Computed values

formula	symmetry	case	theory	remark	result	experiment
VTiC2	P-6m2, No. 187	-	r²SCAN	-	calculated density 5.354 g/cm^3; mean nearest-neighbour (NN) spacing 2.096 Å; cell parameter a 3.051 Å; c-axis length 4.725 Å; average of the 6 shortest interatomic distances from the Ti site 2.175 Å	-
InGaZnO4	R3m	+0.5% uniaxial strain along [11-20]	PBE+D3(BJ)	-	calculated band gap 1.07 eV	unstrained InGaZnO4 (phase not stated): band gap 3.4 eV
ordered In0.5Ga0.5P	Cm, No. 8	uniaxial strain ∥ [100]: -0.75%	GFN1-xTB (tight binding)	-	E_strain 0.381 meV atom⁻¹; σ (uniaxial, tension positive) -0.662 GPa	-
TiVO4	I-4m2, No. 119	initial space group I-4m2	HSE06	-	net magnetization 0.17 Bohr magnetons per atom	-
Hf3ZrN4	C2/m	-	LDA	-	average DOS within approximately ±0.2 eV of the Fermi level 0.292 states/eV per atom	-
CdZnTe2	P3m1	at 3 GPa	PBEsol	-	calculated band gap 0.88 eV	-
half-Heusler TiPtGe	-	uniaxial strain ∥ [001]: +2.4%	PBE	-	mean atomic volume 18.0 Å^3/atom	-
Pt6GeSi2	P-6, No. 174	-	PBE	-	mean atomic volume 15.2 Å^3/atom	-
TaNb5N6	P-6m2, No. 187	-	PET-OMat-S (machine-learned potential)	-	enthalpy of formation -1.08 eV/atom	-
TiZr5N6	C2/m	-	PET-MAD-S 1.6 (machine-learned potential)	-	enthalpy of formation -1.95 eV/atom	-
alpha-Hg2MoO4	C2/c, No. 15	uniaxial strain ∥ [001]: +2.4%	HSE06@PBE	-	calculated band gap 2.57 eV	-
Cd3In2GeO8	Cm, No. 8	ε_biax = -1.5% in the (001) plane	PBEsol	-	maximum first-shell bond length around oxygen 2.281 Å; lattice strain Δd/d_0 of the (001) planes 2.389 %	-
4H-ZnS	-	initial space group P63mc	HSE06	-	calculated band gap 3.28 eV	band gap 3.85 eV (4H)
B2NP	R3m, No. 160	ε_biax = +2% in the (0001) plane	HSE03	-	calculated band gap 1.07 eV	-
W2Mo2S5Se3	Pm	+2.4% uniaxial strain along [100]	GFN1-xTB (tight binding)	-	mean atomic volume 18.3 Å^3/atom	-
RbKLa2S4	C2/m, No. 12	-	rev-vdW-DF2	doubtful: it includes the strain energy of another functional's geometry	enthalpy of formation -2.05 eV/atom	-
KPbCl3	Pm-3m, No. 221	-	WC	-	effective mass of electrons 0.26 m_e	-
ordered WS0.75Se1.25	P3m1, No. 156	-	HSE06@PBE	-	calculated minimum direct band gap 1.411 eV	-
HgZnSeTe	R3m, No. 160	ε_biax = -2% in the (10-10) plane	PBEsol	-	c-axis length 20.91 Å; calculated density 7.048 g/cm^3; mean nearest-neighbour (NN) spacing 2.570 Å; shortest Se nearest-neighbour distance 2.533 Å; maximum first-shell bond length around selenium 2.612 Å; lattice strain Δd/d_0 of the (10-10) planes 2.249 %	-
RuCoNi2	Cc, No. 9	under uniaxial strain of +2.4% in the [100] direction, other dimensions fixed	r²SCAN	-	average DOS within approximately ±0.2 eV of the Fermi level 1.066 states/eV per atom; spin polarization around the Fermi energy -42.22 %; maximum atom-resolved spin moment 2.005 μ_B	-
SnWS2Se2	P2/m, No. 10	-	PBEsol	-	average DOS within approximately ±0.2 eV of the Fermi level 0.398 states/eV per atom	-
PbGe3Te4	Cm, No. 8	-	HSE06@PBE	-	calculated minimum direct band gap 0.928 eV	-
LaAlO3	P3m1, No. 156	fixed GdAlO3 cell	PBE+D3(BJ)	-	calculated band gap 2.79 eV	unstrained LaAlO3 (rhombohedral perovskite, R-3c): band gap 5.5 eV (single crystal, 300 K, VUV optical absorption)
PbCl2	Fm-3m	+3% uniaxial strain along [110], other dimensions held	LDA	-	calculated band gap 2.99 eV	unstrained PbCl2 (orthorhombic, Pnma): band gap 4.88 eV (298 K)